| crystal | space group | system | measured | method | remark | result |
|---|---|---|---|---|---|---|
| ScAl₃Si₂O₁₀ | Pnn2 | - | - | r2SCAN+rVV10 | - | E_form -3.30 eV/atom |
| Pb₃SnS₄ | R-3m | at 6 GPa | - | r²SCAN | - | unit-cell edge length a 4.075 Å; lattice parameter c 39.96 Å; ρ_calc 7.528 g/cm^3; mean nearest-neighbour (NN) spacing 2.872 Å; shortest Pb nearest-neighbour distance 2.897 Å; largest Pb–ligand distance in the first coordination shell 2.905 Å |
| NiMgZn₅ | P4/mmm | - | - | MACE-MPA-0 (machine-learned potential) | - | C44 17.14 GPa; Poisson's ratio (Hill) 0.390; speed of sound (longitudinal, polycrystalline) 3.599 km s⁻¹; speed of sound (shear waves, polycrystal) 1.529 km s⁻¹; Debye temperature derived from elastic moduli 204.4 K |
| ordered AlP₀.₂₅As₀.₅Sb₀.₂₅ | R3m | +3% [0001] uniaxial strain, lateral dimensions fixed | - | r²SCAN | - | strain-induced change in total energy 9.604 meV atom⁻¹; uniaxial stress σ (positive in tension) 4.229 GPa |
| Gd₃Ag₂Al | P4/mmm | - | - | r²SCAN | - | V/N 24.3 Å³/atom |
| HfPt2Se4Te2 | P-3m1 | on the lattice of TiPt2Se4Te2 | - | HISS | - | computed electronic band gap 0.00 eV |
| HInS₂ | R3m | - | - | PBEsol+D3(BJ) | without LO-TO splitting | highest optical phonon frequency at Γ 871 1/cm |
| K₂H₆GeO₆ | R-3 | - | - | r2SCAN0 | - | computed minimum direct band gap 7.357 eV |
| NaCuC2 | P4/mmm | +2% biaxial strain in the (110) plane | unstrained NaCuC2 (P4/mmm): a = 3.766 Å (X-ray powder diffraction) | r²SCAN | - | unit-cell edge length a 3.750 Å; lattice parameter c 5.011 Å; ρ_calc 2.606 g/cm^3; mean nearest-neighbour (NN) spacing 1.768 Å; shortest C nearest-neighbour distance 1.252 Å; largest C–ligand distance in the first coordination shell 1.252 Å |
| ordered Al₁.₅Ga₀.₅S₁.₅Se₁.₅ | R3 | - | - | HSE | doubtful | average electron effective mass 0.16 m_0 |
| tetragonal SnTiO₃ | - | - | - | r²SCAN | - | unit-cell edge length a 3.805 Å; ρ_calc 5.374 g/cm^3; mean nearest-neighbour (NN) spacing 1.946 Å; average distance from Sn to its 8 nearest neighbors 2.593 Å |
| rutile SnO2 | P42/mnm | +2.4% biaxial strain in the (110) plane | unstrained SnO2 (P42/mnm): a = 4.737, c = 3.201 Å (diffraction); unstrained SnO2 (tetragonal, P42/mnm): density 7 g/cm³ | r²SCAN | - | unit-cell edge length a 4.803 Å; lattice parameter c 3.285 Å; ρ_calc 6.609 g/cm^3; mean nearest-neighbour (NN) spacing 2.080 Å; shortest O nearest-neighbour distance 2.054 Å; largest O–ligand distance in the first coordination shell 2.117 Å |
| C₃IN | P2₁/m | - | - | r2SCAN0 | - | computed electronic band gap 5.20 eV |
| K₃Na₃SbAs₂H₃ | R3 | - | - | r²SCAN | - | static relative permittivity 12.3 |
| PdRh2Zn | I-4m2 | - | - | DFT-LDA | - | V/N 13.3 Å³/atom |
| SrMg₃SnN₄ | Cm | - | - | DD-r2SCANH | - | computed minimum direct band gap 2.544 eV |
| Mg₂La₂Ag₃AuAl₂ | C2 | - | - | r2SCAN+SOC | - | E_form -0.41 eV/atom |
| HfAgGa | P-6m2 | - | - | MS2 | - | density of states within about 0.2 eV of the Fermi energy 0.541 states/eV per atom; mean Fermi speed 4.712 10⁵ m/s |
| Ba₂CoO₃ | Immm | - | - | HISS | doubtful | computed electronic band gap 3.02 eV |
| ordered Ba₀.₅Sr₁.₅MgAs₂ | Cm | +1.5% [001] uniaxial strain, lateral dimensions fixed | - | HSE | - | computed electronic band gap 1.62 eV |
| Ta₃W₂V | P4/mmm | - | - | vdW-DF3-opt1 | without LO-TO splitting | highest optical phonon frequency at Γ 242 1/cm |
| Na₅InO₄ | C2/m | - | - | WC | - | V/N 15.8 Å³/atom |
| O3-NaCoO₂ | - | (0001)-plane biaxial strain: +1% | - | AM05+U | - | strain-induced change in total energy 1.967 meV atom⁻¹; average in-plane normal stress (+ tensile, − compressive) 3.642 GPa |
| VSn3 | I4/mmm | - | - | DFT-LDA | doubtful: differences from other cells or methods may come from unequal k-meshes, smearings or other settings | maximum local spin moment 2.289 μ_B |
| BaZn₄GeSi₂ | P4/mmm | - | - | HSE | - | E_form -0.20 eV/atom |
| Ca₃Zn | Pm-3m | - | - | GGA-PBEsol | - | V/N 31.0 Å³/atom |
| ordered Mg₀.₆₂₅Cd₀.₁₂₅Zn₀.₂₅O | P4/mmm | at 2.5 GPa | - | DD-r2SCANH | - | computed electronic band gap 3.64 eV |
| ordered Sc₃Al₀.₅Ga₀.₅Si₂ | C2/m | - | - | r²SCAN | - | ρ_calc 3.546 g/cm^3; mean nearest-neighbour (NN) spacing 2.733 Å; unit-cell edge length a 5.599 Å; b lattice parameter 14.32 Å; lattice parameter c 5.598 Å; lattice parameter β (conventional cell) 92.49 ° |
| InGeCrF6 | P3 | -1.5% uniaxial strain along [11-20] | - | rVV10 | without LO-TO splitting | highest optical phonon frequency at Γ 534 1/cm |
| SnPbGe3Si3 | Pm | - | - | HSE | - | V/N 24.9 Å³/atom |
| NiS₂ | Pnnm | - | NiS2 (vaesite, Pa-3): band gap 0.3 eV (300 K, approximate value) | WC | - | computed electronic band gap 0.00 eV |
| VP | I4₁md | at the lattice parameters of WP | - | WC | - | density of states within about 0.2 eV of the Fermi energy 0.353 states/eV per atom; mean Fermi speed 2.149 10⁵ m/s |